AgAuBaSe2 (Cmme) (at the lattice parameters of BaAgAuS2) was studied in B1WC, where its calculated E_g equals 1.30 eV.
LaBiAl2O6 (Imm2) (+3% uniaxial strain along [100]) was studied in HSE06, where its calculated E_g equals 4.80 eV.
Within HSE06, In3Al2GaN6 (C2/m) is found to have a calculated E_g of 2.59 eV.
Au4La5Li2Y (I4mm) was studied in HSE06, where its calculated E_g equals 0.00 eV.
Within LDA, KLiCu2Br4 (I222) is found to have a calculated E_g of 1.89 eV.
Within r2SCAN, Al3As2InSb2 (R3m) (+3% (0001) biaxial strain, out-of-plane dimension fixed) is found to have a calculated E_g of 0.62 eV.
Within GLLB-SC, MgTe (F-43m) (+2.4% biaxial strain in the (001) plane) is found to have a calculated E_g of 4.26 eV. As measured, unstrained MgTe (F-43m) has a band gap of 3.5 eV (quoted in the Experimental column of Table 1).
Within DD-PBE0, cubic BaF2 (Fm-3m) (+1.6% biaxial strain in the (110) plane) is found to have a calculated E_g of 11.34 eV. Measurements on unstrained BaF2 (Fm-3m) find a band gap of 10.59 eV.
HfS4Sn (C2/m) was studied in HSE06+D3(BJ), where its calculated E_g equals 0.76 eV.
Within HISS, CuMgZr4 (P4/mmm) is found to have a calculated E_g of 0.00 eV.
Within r2SCAN+SOC, MoNbW8 (P-1) ((001)-plane biaxial strain: -1.5%) is found to have a calculated E_g of 0.00 eV.
Within rev-vdW-DF2, In3GaSe2S2 (R3m) (+1% biaxial strain in the (0001) plane) is found to have a calculated E_g of 0.31 eV.
Ca3MgCu2 (P4/mmm) (+1% biaxial strain in the (100) plane) was studied in LDA (VWN), where its calculated E_g equals 0.00 eV.
GaN3Sc2 (P-3m1) ((0001)-plane biaxial strain: -1%) was studied in HSE06, where its calculated E_g equals 1.87 eV.
Within r2SCAN-L, CHf2S (R-3m) (at the lattice parameters of Hf2CSe) is found to have a calculated E_g of 0.00 eV.
cinnabar (HgS) (P3_221) (applied [0001]–[1-100] shear of +0.75%) was studied in r2SCAN, where its calculated E_g equals 1.88 eV. In the lab, unstrained HgS (red, P3121) shows a band gap of 2.07 eV.